First-principles data

PBEsol run on ordered Ge0.375Si0.625 (space group #25), +4.5% biaxial strain in the (001) plane, other dimensions held finished: computed energy band gap = 0.16 eV
HSE06@PBE run on RbKS3 (space group Cmc21), +1.5% uniaxial strain along [001] finished: computed energy band gap = 2.38 eV
GLLB-SC run on beta-AgBiSe2, +0.8% biaxial strain in the (10-10) plane finished: computed energy band gap = 0.82 eV; vs experimental value: unstrained AgBiSe2 (P-3m1): band gap = 0.6 eV (at an unstated temperature)
HSE06@PBE run on tetragonal SrHfO3 (space group I4/mcm), +4.5% biaxial strain in the (001) plane finished: computed energy band gap = 5.59 eV; vs experimental value: unstrained SrHfO3 (cubic perovskite, Pm-3m): band gap = 6.1 eV